Computed values

formula & symmetry & case & functional & remark & result & measured \\
\hline
ordered Ta5Mo0.5W0.5 & C2/m & +1.5% (001) biaxial strain, out-of-plane dimension fixed & HSE & - & calculated band gap 0.00 eV & - \\
B2 MnPd & Pm-3m & -2% (110) biaxial strain & DFT-LDA & not the ground state & volume per atom 13.6 Å³/atom & unstrained MnPd (Pm-3m): volume = 15.63 Å³/atom (diffraction) \\
La1 P1 Sc1 & I4/mmm & - & vdW-DF-cx & - & formation energy from the elements -1.12 eV/atom & - \\
Ca2 Cl5 Rb1 & Immm & P = 1.5 GPa & LDA (VWN) & - & calculated min. direct gap 4.580 eV & - \\
F2 Li1 Mn3 S4 & P-3m1 & - & PBEsol+SOC & - & DOS within ~0.2 eV of E_F 0.383 states/eV per atom; maximum atom-resolved spin moment 4.144 Bohr magnetons; largest absolute orbital contribution to an atom's magnetic moment 0.002 Bohr magnetons & - \\
Ga3 Sb1 Se4 Te2 & Cm & - & CAM-B3LYP+SOC & - & calculated min. direct gap 4.011 eV & - \\
ordered Zn0.25Hg0.75S & I-42m & - & r²SCAN & - & formation energy from the elements -0.41 eV/atom & - \\
Ca1 In1 Ni2 Zn2 & P-3m1 & - & MACE-MPA-0 (machine-learned potential) & - & volume per atom 17.9 Å³/atom & - \\
Co2 Ga2 La1 & I4/mmm & - & HSE & - & formation energy from the elements -0.21 eV/atom & - \\
Co4 Ni1 Pd3 Si4 & I-42m & - & GGA-PBEsol & - & crystal density 7.987 g/cm3; average nearest-neighbour interatomic distance 2.254 angstrom; lattice parameter a 5.041 angstrom; lattice constant c 11.88 angstrom; average Co-site bond length (first coordination sphere) 2.171 angstrom & - \\
CNH6F & R3m & +1% biaxial strain in the (0001) plane & HSE06+D3 & - & calculated band gap 8.00 eV & - \\
chalcopyrite copper gallium ditelluride & - & - & r²SCAN & - & c44 37.52 GPa; Γ-point frequency of the computational cell's topmost phonon branch 204.5 1/cm; VRH Poisson's ratio 0.280; longitudinal sound velocity v_l (polycrystalline) 3.943 km s⁻¹; v_t (polycrystal) 2.179 km s⁻¹; Debye temperature (elastic) 239.9 K & longitudinal speed of sound = 3.98 km/s (roughly, by ultrasonic pulses), transverse speed of sound = 2.12 km/s (by ultrasonic pulses), Debye temperature = 226.2 K (low-temperature limit, T to 0 K) \\